Crystal	Symmetry	Functional	Remark	Result	observed
Al1 C2 Mn1	P63/mmc, No. 194	r²SCAN	-	maximum local magnetic moment 1.40 Bohr magnetons; magnetization 0.00 T; magnitude of the spin polarization at the Fermi level 0.0 %; FM stabilisation energy against the most favourable competing order -80 meV per magnetic atom	-
rhombohedral perovskite LaNiO3	-	r2SCAN+U	-	maximum local magnetic moment 1.24 Bohr magnetons; magnetization 0.20 T; magnitude of the spin polarization at the Fermi level 100 %	-
Cl1 K1 Mo1 O5 P1	P4/nmm, No. 129	r2SCAN+U	-	maximum local magnetic moment 0.42 Bohr magnetons; magnetization 0.00 T; FM stabilisation energy against the most favourable competing order -2 meV per magnetic atom	Cl1 K1 Mo1 O5 P1 (C2/m): ordered moment 0.54 μB (for Mo, 1.5 K, neutron powder diffraction)
Ba1 Fe2 Na1 O6	P4/mmm, No. 123	r²SCAN	-	maximum local magnetic moment 2.97 Bohr magnetons; magnetization 0.81 T; magnitude of the spin polarization at the Fermi level 42 %; FM stabilisation energy against the most favourable competing order 71 meV per magnetic atom	-
LiNiO2	P2/c	PBE+U	-	maximum local magnetic moment 1.63 Bohr magnetons; magnetization 0.33 T; magnitude of the spin polarization at the Fermi level 100 %; FM stabilisation energy against the most favourable competing order 8 meV per magnetic atom	-
tungsten(IV) oxydichloride (WOCl2)	I41/amd, No. 141	r²SCAN	-	maximum local magnetic moment 0.66 Bohr magnetons; magnetization 0.00 T; FM stabilisation energy against the most favourable competing order -55 meV per magnetic atom	-
Pb2GaOsO6	C2/m	r²SCAN	-	maximum local magnetic moment 1.30 Bohr magnetons; magnetization 0.00 T; FM stabilisation energy against the most favourable competing order -50.8 meV per magnetic atom	-
Cr2 Mn2 Ni1 O8	Imm2, No. 44	r²SCAN	-	maximum local magnetic moment 2.58 Bohr magnetons; magnetization 0.84 T; FM stabilisation energy against the most favourable competing order -53 meV per magnetic atom	-
chromium thiochloride (CrSCl)	F-43m, No. 216	r2SCAN+rVV10	-	maximum local magnetic moment 2.79 Bohr magnetons; magnetization 0.00 T; FM stabilisation energy against the most favourable competing order -3 meV per magnetic atom	-
Cu7O8	Fm-3m	r²SCAN	-	maximum local magnetic moment 0.64 Bohr magnetons; magnetization 0.07 T; magnitude of the spin polarization at the Fermi level 16 %; FM stabilisation energy against the most favourable competing order 0.9 meV per magnetic atom	-
CsCuTiF7	Cmcm	r2SCAN+U	-	maximum local magnetic moment 0.73 Bohr magnetons; magnetization 0.00 T; FM stabilisation energy against the most favourable competing order -76 meV per magnetic atom	-
Bi4NiCoO8	P4/n	r²SCAN	-	maximum local magnetic moment 1.46 Bohr magnetons; magnetization 0.00 T	-
spinel dicobalt titanate	Fd-3m, No. 227	r2SCAN+U	-	maximum local magnetic moment 2.61 Bohr magnetons; magnetization 0.93 T; FM stabilisation energy against the most favourable competing order 6 meV per magnetic atom	Co2TiO4 (alloy, Fd-3m): ordered moment 2.11 μB (for Co, 1.6 K, neutron powder diffraction)
F6 Na1 Ni2	P63/mcm, No. 193	r2SCAN+rVV10	-	maximum local magnetic moment 1.98 Bohr magnetons; magnetization 0.53 T	-
NaFeO2	I-42d	r²SCAN	-	maximum local magnetic moment 3.52 Bohr magnetons; magnetization 0.00 T; FM stabilisation energy against the most favourable competing order -411 meV per magnetic atom	NaFeO2 (R-3m): saturation moment per atom 1.25 μB (in a saturating field, pulsed-field magnetization to 25 T); NaFeO2 (β, Pna21): ordered moment 4.2 μB (for Fe, 290 K)
Br1 S1 V1	Pmmn, No. 59	r²SCAN	the magnetic order is undecided	maximum local magnetic moment 1.79 Bohr magnetons; magnetization 0.33 T	-
Mn2CuSb2	P-6m2	r2SCAN+rVV10	-	maximum local magnetic moment 3.96 Bohr magnetons; magnetization 0.95 T; magnitude of the spin polarization at the Fermi level 4 %; FM stabilisation energy against the most favourable competing order 57 meV per magnetic atom	-
CaLa3C	Pm-3m	r²SCAN	-	maximum local magnetic moment 0.15 Bohr magnetons; magnetization 0.08 T; magnitude of the spin polarization at the Fermi level 25 %; FM stabilisation energy against the most favourable competing order 14.2 meV per magnetic atom	-
KEuI3	Cmcm	GGA-PBE	-	maximum local magnetic moment 6.91 Bohr magnetons; magnetization 0.37 T; FM stabilisation energy against the most favourable competing order 0.0 meV per magnetic atom	-
O8 Pa1 Th3	R-3m, No. 166	HSE	-	maximum local magnetic moment 0.79 Bohr magnetons; magnetization 0.00 T; FM stabilisation energy against the most favourable competing order -28 meV per magnetic atom	-
Cs1 Ir2 O6	Fd-3m, No. 227	GGA-PBE	-	maximum local magnetic moment 0.15 Bohr magnetons; magnetization 0.08 T; magnitude of the spin polarization at the Fermi level 1 %; FM stabilisation energy against the most favourable competing order 5 meV per magnetic atom	-
Co1 Cs2 O5 Si1	R3m, No. 160	r2SCAN+U	-	maximum local magnetic moment 2.95 Bohr magnetons; magnetization 0.00 T; FM stabilisation energy against the most favourable competing order -10 meV per magnetic atom	-
LiLa2FeO6	C2/m	r²SCAN	-	maximum local magnetic moment 2.37 Bohr magnetons; magnetization 0.00 T; FM stabilisation energy against the most favourable competing order -12.5 meV per magnetic atom	-
Co3 F8	Cmmm, No. 65	r2SCAN+U	-	maximum local magnetic moment 3.07 Bohr magnetons; magnetization 0.44 T; FM stabilisation energy against the most favourable competing order -46 meV per magnetic atom	-